Computed values

In experiments on SiC (27-layer polytype, R3m), the volume is 10.34 Å³/atom (diffraction). Calculations on silicon carbide in Pbam, no. 55 with r²SCAN yield a volume of 10.5 Å³/atom.
With HSE06, we obtain for potassium hexafluorostannate(IV) in P2<sub>1</sub>/c, no. 14 a theoretical least direct gap of 7.94 eV.
Calculations on CsAcBr<sub>4</sub> in P4/nbm, no. 125 with GGA-PBE yield a volume of 39.7 Å³/atom.
Calculations on SrNi<sub>5</sub> in P6/mmm, no. 191 with r²SCAN yield a density of 7.46 g/cm³, an energy above competing phases of 42 meV/atom, a cohesive energy of 4.16 eV/atom and a states at Fermi level of 0.90 per eV per atom.
Measurements on PdSeS (alloy, Pbca) find a band gap of 0.65 eV. With HSE06, we obtain for PdSeS in P2<sub>1</sub>/c, no. 14 a theoretical least direct gap of 1.26 eV.
With GW (G0W0 from HSE06), we obtain for barium chloroplatinate in R-3, no. 148 a theoretical band gap of 4.35 eV.
With r²SCAN, we obtain for ScPd<sub>2</sub>Au in Pmmn, no. 59 a shear modulus of 47 GPa and a Young's modulus of 128 GPa.
With r²SCAN, we obtain for NiIrO<sub>3</sub> in P-1, no. 2 a density of 9.61 g/cm³, an energy above competing phases of 119 meV/atom and a cohesive energy of 4.98 eV/atom.
Calculations on SmZn<sub>3</sub>As<sub>3</sub> in P6<sub>3</sub>/mmc, no. 194 with r²SCAN (remark: 4f moments left out) yield a net moment of 0.00 μB/atom.
With r2SCAN+rVV10, we obtain for CsTlO2 in R-3m an energy of formation of -1.14 eV/atom.
Calculations on S<sub>3</sub>I in C2/m, no. 12 with r2SCAN+D4 yield a volume of 32.4 Å³/atom.
Calculations on Ba<sub>2</sub>BeBiN in P2<sub>1</sub>/m, no. 11 with r2SCAN+rVV10 yield a shear modulus of 8 GPa and a Young's modulus of 20 GPa.
Calculations on Ni<sub>7</sub>Ti<sub>2</sub>O<sub>11</sub> in P-1, no. 2 with r2SCAN+U yield a largest atomic moment of 1.66 μB, a magnetisation of 0.00 T and a lead of parallel spins over the best other order of -81 meV per magnetic atom.
Calculations on ordered Cs<sub>0.5</sub>Li<sub>0.5</sub>Br in P4/nmm, no. 129 with HSE06 yield an energy of formation of -1.81 eV/atom.
Calculations on Tl<sub>2</sub>BaSnTe<sub>4</sub> in I-42m, no. 121 with r2SCAN+rVV10 yield a shear modulus of 8 GPa and a Young's modulus of 21.6 GPa.
Calculations on FeZrCl<sub>6</sub> in P312, no. 149 with r2SCAN+U yield an energy of formation of -1.76 eV/atom.
Calculations on Rb<sub>3</sub>Lu<sub>3</sub>Te<sub>2</sub>S<sub>4</sub> in P-3m1, no. 164 with r²SCAN yield an electronic permittivity by r2SCAN of 5.26.
With r²SCAN, we obtain for MnFe<sub>2</sub>N<sub>3</sub> in Cmc2<sub>1</sub>, no. 36 a density of 5.25 g/cm³, an energy above competing phases of 74 meV/atom, a cohesive energy of 4.71 eV/atom and a states at Fermi level of 0.35 per eV per atom.
Calculations on KPt<sub>2</sub>ScO<sub>6</sub> in C2/m, no. 12 with HSE06 yield a theoretical band gap of 3.66 eV.
Calculations on Ba2Mn2Sn3Sb2 in P4mm with r²SCAN yield a largest atomic moment of 4.20 μB, a magnetisation of 0.00 T, a size of the spin polarisation at Fermi level of 0.0 % and a lead of parallel spins over the best other order of -259.1 meV per magnetic atom.
With r²SCAN, we obtain for LiLaSe2 in R-3m a density of 4.83 g/cm³, an energy above competing phases of 32 meV/atom and a cohesive energy of 4.61 eV/atom.
With GGA-PBE, we obtain for ZrBeSi<sub>2</sub> in P4/nmm, no. 129 a density of 4.42 g/cm³, an energy above competing phases of 72 meV/atom, a cohesive energy of 5.25 eV/atom and a states at Fermi level of 0.14 per eV per atom.
Calculations on RbInS2 in I4/mcm with an optimally tuned hybrid (PBE-based) yield a tuned share of exact exchange at short range of 30.0 % and a spread of the Wannier function that it's tuned on of 2.15 Å².
Calculations on Rb<sub>2</sub>HfS<sub>3</sub> in Cmc2<sub>1</sub>, no. 36 with GGA-PBE yield an energy of formation of -1.50 eV/atom.
Calculations on U<sub>2</sub>W<sub>2</sub>C<sub>3</sub> in C2/m, no. 12 with the free ion's multiplets yield a free f ion's effective moment at 300 K of 3.7 μB.
With GGA-PBE, we obtain for TlAlS<sub>2</sub> in C2/c, no. 15 a density of 4.29 g/cm³, an energy above competing phases of 14 meV/atom and a cohesive energy of 3.78 eV/atom.
With r²SCAN, we obtain for FeThS<sub>3</sub> in Cmcm, no. 63 an energy of formation of -1.57 eV/atom.
Calculations on Eu<sub>2</sub>MgH<sub>6</sub> in P-3m1, no. 164 with r²SCAN yield a shear modulus of 43 GPa and a Young's modulus of 101 GPa.
Calculations on TaCoP in P-62m, no. 189 with r²SCAN yield an energy of formation of -0.72 eV/atom.
Calculations on MnSbF8 in C2 with r2SCANh yield a net moment of 0.00 μB/atom.
With r2SCAN+rVV10, we obtain for ThHfSe4 in P2/m a density of 6.91 g/cm³, an energy above competing phases of 120 meV/atom and a cohesive energy of 5.64 eV/atom.
With PBE0, we obtain for BaPb2F6 in Pnma a theoretical band gap of 6.45 eV.